- RbBa₂Cr₂F₁₁ in I4/mmm: r²SCAN+U spin polarisation of a current along its best direction 0.0 %, largest altermagnetic splitting 0.00 eV, mean altermagnetic splitting 0.000 eV
- Tl₂InGaTe₄ in I4̄2m: r²SCAN+rVV10 volume 31.9 Å³/atom
- Cs₂PbMnF₆ in P6₃/mmc: r²SCAN+U computed least direct gap 4.01 eV
- PbAl₂GeO₆ in R3̄: r²SCAN+rVV10 shear modulus 45 GPa, Young's modulus 109 GPa
- GaP3O9 in P-6c2: G₀W₀@r²SCAN computed excess of the least direct gap over the band gap by G0W0, before the exciton 0.29 eV
- Ti₃CN in C2/m: r2SCAN bulk modulus 197 GPa
- FeCr₂O₄ in Fd3̄m: r2SCAN volume 10.4 Å³/atom; vs observed: volume 10.50 Å³/atom (diffraction)
- Fe₃O₄ in I4₁md: r2SCAN density 5.25 g/cm³, energy above competing phases -32 meV/atom, cohesive energy 5.26 eV/atom, states at Fermi level 0.12 per eV per atom; vs observed: Fe3O4 (inverse spinel, Fd-3m): density 5.2 g/cm³; Fe3O4 (rhombic): cohesive energy 4.9518 eV per atom (0 K)